Computed values

We ran HSE06 on tetragonal Ba2LiScO4 (#123) (biaxial ε∥ = +1%, (001) plane) and found that its theoretical Eg is 3.08 eV.

We ran GW (G0W0@PBE) on rhombohedral LaYAl2O6 (#155) (biaxial ε∥ = -1.5%, (0001) plane) and found that its theoretical Eg is 6.70 eV.

When a sheet of ScSb3Te6 is calculated with HSE06, the theoretical Eg is 1.15 eV.

We ran PBE on rhombohedral Sc3InAl4N8 (#166) and found that its theoretical Eg is 1.41 eV.

When monoclinic InGaAl2N4 (#8) is calculated with PBEsol, the theoretical Eg is 1.84 eV.

We ran PW91 on trigonal LaScO3 (#156) and found that its theoretical Eg is 3.58 eV. When LaScO3 (Pnma) is measured, the band gap is 6.0 eV (onset of optical conductivity).

We ran HSE06@PBE on GeSiO4 (Cmmm) (+3% biaxial strain in the (001) plane) and found that its theoretical Eg is 4.67 eV.

We ran HSE06 on orthorhombic CrNbS4 (#65) (FM) and found that its theoretical Eg is 0.00 eV.

We ran PBE on SnSi3C2Ge2 (Pm) (+3% shear strain between [001] and [010]) and found that its theoretical Eg is 0.00 eV.

We ran PBEsol on a freestanding sheet of BiSb3S6 and found that its theoretical Eg is 0.65 eV.

We ran PBEsol on tetragonal In2PAs (#115) (+2% uniaxial deformation along [001]) and found that its theoretical Eg is 0.00 eV.

When tetragonal SnSiGe2 (#115) is calculated with HSEsol (remark: doubtful: the step to a band edge, which was taken from another method's bands, may not hold here), the theoretical Eg is 0.55 eV.

We ran HSE06@PBE on SnGeO4 (P321) and found that its theoretical Eg is 4.00 eV.

We ran LDA on CaCl2-type CaBr2 and found that its theoretical Eg is 4.19 eV.

We ran PBEsol on InGa4N5 (R3m) and found that its theoretical Eg is 0.49 eV. In the lab, InGa4N5 (alloy, P63mc) shows a band gap of 2.66 eV (film, 45 nm, band-edge photoluminescence peak).

When tetragonal Tc2Al (#139) is calculated with PBEsol, the theoretical Eg is 0.00 eV.

When orthorhombic Ba3HfTi2O9 (#25) is calculated with r2SCAN, the theoretical Eg is 2.60 eV.

We ran PBEsol on orthorhombic PbHfO3 (#38) and found that its theoretical Eg is 2.60 eV. In the lab, PbHfO3 (perovskite, Pbam) shows a band gap of 3.4 eV (optical measurement).

When tetragonal Zn2SnO4 (#122) is calculated with HSE06@PBE, the theoretical Eg is 2.61 eV.

When Ge4SSeTe2 (Pm) is calculated with HSE06@PBE, the theoretical Eg is 0.64 eV.

When rhombohedral La2Zn17 (#166) is calculated with r2SCAN, the theoretical Eg is 0.00 eV.

We ran PBEsol on Pd5CoSi2Ge (Amm2) (-3% uniaxial strain along [100], other dimensions held) and found that its theoretical Eg is 0.00 eV.

We ran r2SCAN on antifluorite Mg2C and found that its theoretical Eg is 1.11 eV.

We ran r2SCAN on hexagonal SnC (#186) (biaxial ε∥ = +3%, (0001) plane) and found that its theoretical Eg is 0.68 eV.

We ran PBEsol on tetragonal LaTaO4 (#115) (at the lattice parameters of YTaO4) (remark: doubtful) and found that its theoretical Eg is 1.43 eV.

We ran LDA on cubic PbTiO3 (input space group Pmmm, No. 47) and found that its theoretical Eg is 1.63 eV.

When cubic BaGd (#221) (biaxial ε∥ = -1%, (001) plane) is calculated with PBE, the theoretical Eg is 0.00 eV.

When tetragonal GaAlBi2 (#115) (at the lattice parameters of GaAlSb2) is calculated with WC, the theoretical Eg is 0.00 eV.

We ran LDA on CuGaSeTe (P-6m2) and found that its theoretical Eg is 0.00 eV. As measured, CuGaSeTe (I-42d) has a band gap of 1.5 eV (film, optical transmittance and reflectance).

When cubic Cu2Se (#224) is calculated with PBE, the theoretical Eg is 1.53 eV. When Cu2Se (fluorite, Fm-3m) is measured, the band gap is 1.2 eV (300 K, direct, uncertain).

When LuYAl2O6 (I-42m) is calculated with PBEsol+U, the theoretical Eg is 3.73 eV.

We ran r2SCAN+D3(BJ) on monoclinic W3MoS6Te2 (#6) (+1.5% biaxial strain parallel to (001), zero out-of-plane strain) and found that its theoretical Eg is 0.71 eV.